DFT results

| compound | symmetry | system | theory | remark | result | lab value |
|---|---|---|---|---|---|---|
| O6SeTl6 | No. 148 | - | PBE | - | harmonic average of the effective mass of holes over crystal directions 1.225 mₑ | - |
| Hf2ScV | No. 25 | - | PET-OMat-S (machine-learned potential) | without LO-TO splitting | top zone-centre optical mode 202 1/cm | - |
| Ca3P4 | No. 43 | - | PBE | without LO-TO splitting | top zone-centre optical mode 400 1/cm | - |
| CdPbSeTe | P3m1 | - | MACE-MPA-0 (machine-learned potential) | - | lowest optical phonon frequency at Γ (imaginary shown as negative) 15.67 1/cm | - |
| AlB4InIr4 | No. 12 | - | PBE | doubtful: it includes the strain energy of another functional's geometry | E_f -0.27 eV/atom | - |
| ordered Ge0.25Si0.75O2 | No. 71 | shear strain of +4.5% between the [010] and [100] directions | PBE | - | strain energy per atom 11.29 meV atom⁻¹; shear component of the stress tensor 9.447 GPa | - |
| antifluorite GeMg2 | - | using the Mg2Si cell parameters | LDA | - | bulk modulus B_0 59 GPa | unstrained GeMg2 (Fm-3m): bulk modulus = 54.6 GPa (single crystal, from measured single-crystal elastic constants) |
| Al2CuIr | No. 186 | ε_[1-100] = +1.2%, uniaxial | PBEsol | - | average Poisson strain -0.338 % | - |
| LiIn | Fd-3m | - | PBE+D3(BJ) | - | ⟨v_F⟩ 6.184 10⁵ m/s | - |
| NiAs-type BiNi | - | - | AM05 | - | DOS near E_F (about ±0.2 eV) 0.666 states/eV per atom; ⟨v_F⟩ 5.840 10⁵ m/s | - |
| B2 NiTi | No. 221 | - | r2SCAN | - | volume per atom 13.4 A^3/atom | NiTi (P21/m): volume = 13.64 Å³/atom (diffraction) |
| InNbS4 | No. 166 | - | PET-OMat-S (machine-learned potential) | - | C44 22.96 GPa | - |